We ran r²SCAN+D3(BJ) on C₄H₄N₂O₃ [P-1, #2] (at a pressure of 3 GPa) and found that its computed E_gap is 2.6 eV.
When lithium ruthenate [C2/m, #12] (C2 atomic arrangement with 50% mixed pairs) is calculated with SOGGA11 (remark: doubtful: it includes the strain energy of another functional's geometry), the formation enthalpy is -1.3 eV/atom.
When ScMn2Ge4 [I4/mmm] is calculated with HISS, the computed E_gap is 0.0 eV.
In the lab, MoO3 (Pnma) shows a refractive index of 2.3. We ran HSE06+BSE on MoO3-II [P21/m] and found that its binding energy of the lowest zero-momentum exciton is 1.117 eV, its energy of the first bright exciton is 2.947 eV, its onset energy of strong light absorption (abs. coeff. 10/μm) is 3.354 eV, its reflectance at 589 nm is 18.18 % and its index of refraction at 589 nm is 2.487.
We ran HSE06 on CaSe₃Si [Pm-3m, #221] and found that its density of states within about 0.2 eV of the Fermi energy is 0.363 states/eV per atom.
When K₅O₅V [C2/c, #15] is calculated with r²SCAN, the maximum spin magnetic moment on a single atom is 0.000 μB.
When C14H4S12 [P-1] (+2.4% biaxial strain in the (010) plane, other dimensions held) is calculated with HSE06+D3(BJ), the effective mass of electrons is 2.67 m0.
When AgCu₃Pb₂Te₆ [P1, #1] (+3% [001] uniaxial strain, lateral dimensions fixed) is calculated with PBEsol, the density of states within about 0.4 eV of the Fermi energy is 0.561 states/eV per atom, the energy relative to the unstrained structure is 5.744 meV per atom and the uniaxial stress (tension positive) is 1.900 GPa.
We ran r²SCAN on AgGe2As3 [Cc] and found that its formation enthalpy is 0.0 eV/atom.
We ran r²SCAN on Pb₇S₅Se₂ [R-3m, #166] (at a pressure of 4 GPa) and found that its V/N is 26 Å³/atom.
Experiment gives MnSb2O6 (P-31m) a saturation moment per atom of 0.5444 μB (powder, in a saturating field, 2.4 K, pulsed-field magnetisation up to 25 T). When MnSb2O6 [P-31m] is calculated with r²SCAN, the net magnetization is 0.6 Bohr magnetons per atom.
When BiFeNbO₆Sr [R3, #146] (-0.75% biaxial strain parallel to (0001)) is calculated with r²SCAN, the strain perpendicular to the (0001) plane is 0.554 %.
When CaLa3Pt2Si2 [P1] is calculated with PBEsol, the V/N is 25 Å³/atom.
When Cr₄TaW₄ [I4/mmm, #139] is calculated with HSEsol, the density of states within about 0.2 eV of the Fermi energy is 0.381 states/eV per atom.
When CoNi₅Pd [Imm2, #44] is calculated with EAM (force field), the lowest Γ-point phonon frequency excluding acoustic modes (imaginary reported as negative) is 72.35 cm-1.
When Cl₆SnZn [P312, #149] is calculated with mTASK, the computed min. direct gap is 2.752 eV.
We ran MACE-MPA-0 (machine-learned potential) on Cu₃Mo₃Rh₂ [R32, #155] and found that its isotropic shear modulus μ (Hill approximation) is 71.48 GPa, its Hill-averaged Young's modulus is 193.7 GPa, its stiffness matrix element C11 is 310.3 GPa, its stiffness matrix element C12 is 170.9 GPa, its stiffness matrix element C13 is 181.7 GPa and its stiffness matrix element C33 is 311.8 GPa.
When ClF₆K [R-3m, #166] is calculated with HSE06 (remark: doubtful), the effective mass of electrons is 1.75 m0.
We ran LDA on Co₂Ga₂Hf₂IrRh [P-4m2, #115] and found that its net magnetization is 0.2 Bohr magnetons per atom.
When CrCu₂Pd [Fm-3m, #225] is calculated with vdW-DF-C09 (remark: not the ground state), the computed E_gap is 0.0 eV.
We ran r²SCAN on Au₄Hg₂Y [I4/mmm, #139] and found that its ρ is 14.79 g/cm3, its average distance from each atom to its closest neighbor is 2.839 Å, its unit-cell parameter a is 7.208 Å, its c-axis lattice parameter is 5.523 Å and its avg. NN distance at the Hg site (10 neighbors) is 2.914 Å.
When Pt5Al3 [Cmmm] is calculated with PBEsol, the computed E_gap is 0.0 eV.
When Mg2Hg2Zn3S7 [Cm] is calculated with r²SCAN, the directional harmonic mean hole mass ⟨1/mh*⟩⁻¹ is 0.492 m0.
We ran PBEsol on Ni₂Si₂W [I4/mmm, #139] and found that its V/N is 12 Å³/atom.